First-principles data

Experimentally, BaFeO3 (cubic perovskite, Pm-3m) has a = 3.97 Å (powder). Experimentally, BaFeO3 (perovskite type) has a density of 6.303 g/cm³ (X-ray cell volume).
Q: What does DFT-PBEsol give for cubic perovskite BaFeO$_3$ (spin-restricted)?
A: The a-axis lattice constant is 3.859 Å, the density is 6.968 g cm⁻³ and the mean nearest-neighbor separation is 2.089 Å.

Task: estimate the DFT (LDA) result for Al$_7$N$_2$P$_3$As$_2$ (Cm, no. 8) (at a pressure of 1.5 GPa).
Answer: mean atomic volume 16.8 Å^3/atom

Q: What does DFT (LDA) give for CuSnO$_2$ (P4mm, no. 99) (-3.6% biaxial strain parallel to (001))?
A: The density of states within about 0.2 eV of the Fermi energy is 0.253 states/eV per atom and the average electron speed at the Fermi level is 4.911 10⁵ m/s.

Task: estimate the optB86b-vdW result for In$_4$Ga$_2$P$_3$As$_3$ (Cm, no. 8) (remark: doubtful: it includes the strain energy of another functional's geometry).
Answer: formation energy -0.22 eV atom⁻¹

Experiment gives TiFe2Sn (Fm-3m) a volume of 13.96 Å³/atom (diffraction).
Q: What does LAK give for Heusler TiFe$_2$Sn?
A: The mean atomic volume is 14.0 Å^3/atom.

As measured, KCl (Fm-3m) has a highest zone-centre phonon of 145.4 cm⁻¹.
Q: What does DFT-PBEsol give for rock-salt KCl (Fm-3m) (remark: without LO-TO splitting)?
A: The highest-frequency Γ mode without LO–TO splitting is 139 cm-1.

Task: estimate the rev-vdW-DF2 result for WMoO6 (P21/m).
Answer: shortest W nearest-neighbour distance 1.708 Å and d$_{max}$ from W to its first coordination shell 2.033 Å

Q: What does DFT-PBEsol give for ordered Ba$_{0.5}$Sr$_{0.5}$ZrO$_3$ (Amm2, no. 38)?
A: The a-axis lattice constant is 8.317 Å, the lattice parameter b is 5.884 Å, the unit-cell parameter c is 5.899 Å, the density is 5.791 g cm⁻³ and the mean nearest-neighbor separation is 2.212 Å.

Q: What does optB86b-vdW give for orthorhombic lanthanum manganite (+1.6% biaxial strain parallel to (001))?
A: The total magnetic moment per atom is 0.80 μB per atom.

Q: What does DFT-PBEsol give for Hf$_4$PtCd (C2/m, no. 12)?
A: The mean atomic volume is 19.9 Å^3/atom.

Q: What does r2SCAN+D3(BJ)-ATM give for La$_4$N$_2$O$_3$ (Pnnm, no. 58)?
A: The theoretical band gap E$_g$ is 2.10 eV.

Task: estimate the DFT (LDA) result for Ti2PtNiSi4 (Pm) (+1% biaxial strain in the (001) plane, other dimensions held).
Answer: density of states within about 0.2 eV of the Fermi energy 0.331 states/eV per atom, E$_{strained}$ − E$_{unstrained}$ 2.904 meV per atom and average of the two in-plane principal stresses (tension taken as positive) 3.377 GPa

Task: estimate the DFT-r2SCAN result for Ag3P (Pmm2).
Answer: formation energy 0.24 eV atom⁻¹

Task: estimate the DFT-PBE result for beta-tridymite SiO2 (P63/mmc) (+1.5% shear strain between [0001] and [1-100]).
Answer: E$_{strained}$ − E$_{unstrained}$ 0.538 meV per atom and shear stress τ 0.680 GPa

Q: What does DFT (LDA) give for H$_4$SnN$_2$F$_2$ (C2/m, no. 12) ([001], [010] shear strain component = +2.25%) (remark: doubtful)?
A: The m$_h$* (harmonic average over directions) is 0.965 m0.

Task: estimate the RPBE result for lithium iron nitride (Ibam, no. 72) (at a pressure of 8 GPa).
Answer: density of states within about 0.4 eV of the Fermi energy 0.349 states/eV per atom, spin polarisation near the Fermi level -40.38 % and maximum site-projected spin moment 0.772 Bohr magnetons

Task: estimate the GLLB-SC result for MgCd2Zn3O6 (Cm) (at 5 GPa).
Answer: theoretical band gap E$_g$ 2.08 eV

When Ag (Fm-3m) is measured, the bulk modulus is 103.6 GPa.
Task: estimate the DFT-PBE result for Ag (Fm-3m).
Answer: bulk elastic modulus 93 GPa

Q: What does LAK give for Sc$_2$InAl$_3$N$_6$ (C2/m, no. 12) (remark: doubtful)?
A: The electron effective mass m* is 0.35 m0.

Task: estimate the DFT-r2SCAN result for CuBiO$_2$ (Immm, no. 71) (-2.25% biaxial strain parallel to (010)).
Answer: theoretical band gap E$_g$ 0.86 eV

Q: What does DFT-HSE06 give for TaVO$_5$ (Pmm2, no. 25) ([010], [001] shear strain component = +4.5%)?
A: The theoretical E$_g$^dir is 2.619 eV.

Task: estimate the DFT-PBEsol result for ScInAl$_2$O$_6$ (R3, no. 146) (+1% biaxial strain parallel to (10$\bar{1}$0)).
Answer: unit-cell parameter c 13.39 Å, density 5.082 g cm⁻³, mean nearest-neighbor separation 1.929 Å, shortest O nearest-neighbour distance 1.882 Å, d$_{max}$ from O to its first coordination shell 2.294 Å and perpendicular strain ε$_⊥$ along the (10$\bar{1}$0) normal -0.693 %

Task: estimate the DFT-r2SCAN result for NiAg (R$\bar{3}$m, no. 166).
Answer: density of states within about 0.2 eV of the Fermi energy 0.900 states/eV per atom, average electron speed at the Fermi level 3.994 10⁵ m/s, spin polarisation near the Fermi level -62.96 % and maximum site-projected spin moment 0.562 Bohr magnetons

Task: estimate the PET-OMat-S (machine-learned potential) result for Cu6Cr2O8BrCl (P4mm).
Answer: C$_{44}$ 17.23 GPa, Poisson's ratio from the Hill-averaged bulk and shear moduli 0.413, polycrystalline longitudinal sound velocity 5.344 km/s, isotropic aggregate V$_S$ 2.055 km/s and elastic-constant Debye temperature T$_D$ 298.3 K